LDA run on Ge6SSe6Sn2Te (#8) (remark: doubtful) finished: electron effective mass = 0.17 m0
r2SCAN run on Al2InN3(11-20) (#156), 8.1 Å thick layer finished: CBM depth below vacuum = 3.84 eV
r2SCAN+rVV10 run on GeSSe (#164), In_Ge center (next to 6 S), 1-in-8 replacement (remark: doubtful) finished: electronic density of states near the Fermi level (within about 0.4 eV) = 0.249 states/eV per atom
LDA run on BiSb2ScSe2Te4, nanosheet (remark: doubtful: it includes the strain energy of another functional's geometry) finished: ΔE_mix vs. isostructural 2D BiSb3Se2Te4 and 2D BiSc3Se2Te4 = -3.364 meV/atom
PET-OMat-S (machine-learned potential) run on ordered MnSi0.5Ge0.5(1 0 0) (#4), 4.6 Å thick layer finished: γ_surf = 1.43 J/m²
PBE run on AgSc, (110) surface slab, ~10 Å thick finished: electronic density of states near the Fermi level (within about 0.2 eV) = 1.080 states/eV per atom
PBEsol run on Al3C4GaLi4 (#215) finished: bulk modulus = 133 GPa
PET-OMAD-S (machine-learned potential) run on In4NP3 (#215), neutral V_P center, 32-atom supercell, elemental reference states finished: energy of formation = 1.67 eV
SevenNet-0+D3(BJ) (machine-learned potential) run on γ-aluminium hydride finished: ΔEf = -0.06 eV per atom [experimental value: formation enthalpy = -7.1 kJ/mol (powder, DSC)]
PET-OMat-S (machine-learned potential) run on BrClCu (#8) (remark: doubtful: it includes the strain energy of another functional's geometry) finished: ΔEf = -0.55 eV per atom
PBE run on InN4Y3 (#166), neutral V_In center, in-plane biaxial strain of +1.2%, (0001) orientation (pseudocubic {111}), 32-atom simulation cell (remark: doubtful) finished: total spin moment ms of the cell = 1.073 μB
r2SCAN run on titanium orthosilicate (TiSiO4) (#65), (0 1 0) slab, 9.4 Å thick layer finished: ionization energy = 7.64 eV
r2SCAN run on Al2C3Zr5 (#12), N_C center (site 2 of 2), 1-in-9 replacement finished: electronic density of states near the Fermi level (within about 0.4 eV) = 0.290 states/eV per atom
optB88-vdW run on lead(II) selenide (PbSe) (#63) finished: calculated Eg^dir = 0.914 eV [experimental value: PbSe (rocksalt, Fm-3m): smallest direct gap = 0.29 eV (300 K)]
PBE+D3(BJ) run on Se4SnTa (#164), neutral Sn_i center, periodic cell with 24 atoms finished: electronic density of states near the Fermi level (within about 0.4 eV) = 0.330 states/eV per atom
PBEsol run on ordered Ta0.375Nb0.625N (#6), Bi_Nb center (site 1 of 5), 1-in-10 replacement finished: ΔE_sub = 6.56 eV